compound	symmetry	system	functional	remark	result	observed
KMg4Sb3	R-3m	+3% biaxial strain in the (0001) plane	mTASK	-	calculated direct band gap 2.012 eV	-
CuIrSiS4	Imma	-	DFT-HSE06	-	calculated direct band gap 2.059 eV	-
GaVO4	I-4	-	DFT-r2SCAN	-	calculated direct band gap 3.956 eV	-
2H-WSe2	-	+1.5% biaxial strain in the (0001) plane	r²SCAN+D3(BJ)	-	calculated direct band gap 1.427 eV	unstrained WSe2 (2H, P63/mmc): smallest direct gap 1.78 eV (single crystal, 117 K, A exciton series limit, n = 2 to 5, thickness above 200 nm, exciton absorption series)
Ca6ZrO8	Fm-3m	-	DFT-r2SCAN	-	calculated direct band gap 4.628 eV	-
Cs2RbInI4	P2/m	-	WC	-	calculated direct band gap 2.992 eV	-
In3GaAl2Sb6	Pmm2	-	GW (G₀W₀@r²SCAN)	-	calculated direct band gap 0.966 eV	-
BaAgP	P-6m2	-3% uniaxial strain along [0001]	M06	-	calculated direct band gap 2.112 eV	-
CsRbCaCl4	I4mm	+1.2% biaxial strain in the (001) plane	DFT-HSE06	-	calculated direct band gap 6.373 eV	-
galena (PbS)	Fm-3m	-	DFT (LDA)	doubtful: the gap is so narrow that the bands may be crossed or inverted	calculated direct band gap 0.034 eV	smallest direct gap 0.41 eV (rocksalt, 300 K, direct)
BeHgZn2S4	I-42m	-	WC	-	calculated direct band gap 1.722 eV	-
MgSeO4	Pmn2_1	-	CAM-B3LYP	-	calculated direct band gap 8.919 eV	-
MgCd2O3	P-3m1	-	DFT-HSE06	-	calculated direct band gap 2.063 eV	-
SrGeBr	R-3m	-	DFT-HSE06	-	calculated direct band gap 0.209 eV	-
Ga2SeTe2	Imm2	at 2 GPa	HISS	-	calculated direct band gap 2.271 eV	Ga2SeTe2 (defect zincblende with ordered vacancy planes, F-43m) at ambient pressure: band gap 1.22 eV (optical transmission and reflectance)
MgZn5S4Te2	P3m1	-	DFT-HSE06	-	calculated direct band gap 1.222 eV	-
ordered Sc0.5In0.5N	P-3m1	-	DFT-r2SCAN	-	calculated direct band gap 1.547 eV	-
GeAs2Te4	R-3m	-3.6% uniaxial strain along [1-100], other dimensions held	DFT-HSE06	-	calculated direct band gap 0.424 eV	-
orthorhombic InVO4	-	-	SOGGA11-X	-	calculated direct band gap 7.027 eV	-
AuAlSnS4	I-4	-	HISS	-	calculated direct band gap 2.763 eV; orientationally averaged effective hole mass (harmonic average) 1.754 mₑ	-
BaPdO3	R-3	-	DD-r²SCANH	-	calculated direct band gap 2.169 eV	-
ordered Mg0.875Cd0.125O	Pmmm	on the lattice of Mg7ZnO8	DD-r²SCANH	-	calculated direct band gap 7.345 eV	-
SNF	P-42_1c	at 4 GPa	vdW-DF	-	calculated direct band gap 2.915 eV	-
monoclinic WO3	P2_1/c	-3% uniaxial strain along [100], other dimensions held	DFT (LDA)	-	calculated direct band gap 1.889 eV	unstrained WO3 (P21/c): smallest direct gap 3.5 eV (direct optical gap, photoelectrochemical)